Computed values

r²SCAN predicts that monoclinic MgBe$_4$Ga$_2$Si$_2$N$_8$ [P2/c] has an atomic volume of 9 Å3/atom.
HSE predicts that monoclinic KLaNiWO$_6$ [P2$_1$/m] has a largest atom-resolved magnetic moment of 1.72 μB, a J$_s$ of 0.00 T and a ferromagnetic stabilization energy relative to the lowest competing magnetic order of -4 meV per magnetic atom.
r²SCAN gives the (0001) surface of graphane (CH) [P$\bar{3}$m1] an ionization potential of 4.8 eV.
r2SCAN (on a learned potential's structures, which DFT didn't relax again where its forces were small, with any size correction from that potential's own relaxations) gives monoclinic HfZr$_2$O$_6$ [P2$_1$/c] a diffusion barrier of interstitial copper along the most favourable path of 1.71 eV.
r2SCAN+U predicts that the (11$\bar{2}$0) surface of wurtzite MnO has a surface energy per unit area of 1.1 J/m^2.
r²SCAN gives Co2PtN [Cmcm] a bulk modulus K of 196 GPa.
HSE gives triclinic Cs$_9$Rb$_{10}$In(N$_3$)$_{20}$ [P1] a theoretical VBM–CBM gap of 4.5 eV.
r²SCAN gives the (211) surface of Ba2HfSnO6 [Fm-3m] a surface energy per unit area of 1.5 J/m^2.
HSE predicts that monoclinic RuO$_4$ [C2/c] has a theoretical VBM–CBM gap of 3.7 eV.
DD-r2SCANH with spin-orbit coupling predicts that InGaAl2Sb4 [I-42m] has a theoretical VBM–CBM gap of 1.0 eV.
r²SCAN predicts that tetragonal RuO$_2$ [P4$_2$/mnm] has a ρ of 7.03 g/cm3, an energy of cohesion of 5.19 eV per atom and a density of states at the Fermi level of 0.38 per eV per atom. When RuO2 (P42/mnm) is measured, the density is 6.97 g/cm³ (rutile) and the cohesive energy is 5.02 eV per atom (heats of formation).
HSE gives monoclinic Zr$_4$O$_6$(OH)$_4$·H$_2$O [Cc] a theoretical VBM–CBM gap of 5.3 eV.
r2SCAN+rVV10 gives alpha-Y$_2$Si$_2$O$_7$ a ρ of 4.41 g/cm3, a ΔE vs. competing phases of -27 meV per atom and an energy of cohesion of 7.03 eV per atom. In experiments on it, the density is 4.18 g/cm³ (α, theoretical (X-ray) density).
r²SCAN predicts that monoclinic LiBO$_2$ has a bulk modulus K of 62 GPa.
derived from HSE06, and from the study of doping limits (r2SCAN+rVV10, against HSE06's band edges) predicts that monoclinic Cd$_2$Al$_6$Te$_{11}$ [C2] has a doping-limit window width of 0.98 eV.
r²SCAN predicts that Ca3Pd2C12 [P6/mmm] has a modulus of rigidity of 79 GPa and an E of 198 GPa.
r2SCAN+rVV10 predicts that CsGa3Te4 [Cmmm] has an area-averaged γ of the equilibrium crystal shape (ECS) of 0.27 J/m^2, a percentage of total facet area from the dominant form in the equilibrium morphology of 54 %, an equilibrium morphology flatness of 1.29, a Wulff shape elongation of 1.85, a sphericity of the equilibrium crystal shape of 0.84 and a formation energy of a 5-nanometer particle of -0.514 eV per atom.
LAK gives Be11Al2Si11P24 [C2] an atomic volume of 17 Å3/atom.
HSE gives monoclinic LaYSi$_2$B$_2$O$_{10}$ [Pc] a theoretical min. direct gap of 7.25 eV, a ρ of 4.37 g/cm3 and a ΔE vs. competing phases of 29 meV per atom.
r²SCAN predicts that the (001) surface of orthorhombic FeCo$_2$B [Pnma] has a surface energy per unit area of 2.7 J/m^2.
r²SCAN gives monoclinic Ca$_3$Lu$_3$Ir$_3$PtGe$_2$Si$_4$ [Cm] a formation enthalpy of -1.0 eV per atom.
r²SCAN predicts that KTlTiO3 [P21/m] has a net spin moment of 0.0 μB/atom.
r2SCAN+rVV10 gives the (210) surface of cubic RhTe$_2$ [Pa$\bar{3}$] a surface energy per unit area of 0.8 J/m^2.
r²SCAN predicts that tetragonal Sc$_3$GeS$_2$ [I4/mmm] has a bulk modulus K of 94 GPa.
HSE06+D3 gives rhombohedral MoSe$_2$ [R3m] a theoretical VBM–CBM gap of 1.1 eV. Measurements on MoSe2 (3-layer polytype, R3m) find an optical gap of 1.51 eV (nanostructure, 2 layers, photoluminescence).
r2SCAN+rVV10 predicts that orthorhombic Ba$_3$Si [Cmcm] has an energy cost of exfoliation per unit area (ΔE$_{exf}$) of 49.3 meV Å⁻² and an E$_{exf}$ (no vdW term) of 41.0 meV Å⁻².
HSE gives BiSc(BO3)2 [R-3] a theoretical min. direct gap of 5.29 eV, a theoretical band gap with SOC of 4.26 eV, a ρ of 5.41 g/cm3 and a ΔE vs. competing phases of 1 meV per atom.
r²SCAN predicts that orthorhombic LaAlO$_3$ [Imma] has a net spin moment of 0.0 μB/atom.
a fit to the RPA's screening (on r2SCAN's bands) gives BaAg2GeS4 [I-42m] a reciprocal screening length of 1.27 Å⁻¹.
r2SCAN+rVV10 gives NH4C2HO4N6 [P21/c] a modulus of rigidity of 11 GPa and an E of 29 GPa.
r2SCANh gives monoclinic Zn$_8$Ta$_7$O$_{24}$(NSO$_3$) [Pm] a net spin moment of 0.0 μB/atom.
r2SCAN+D4 predicts that monoclinic GaIrTe$_4$ [P2/m] has a formation enthalpy of -0.3 eV per atom.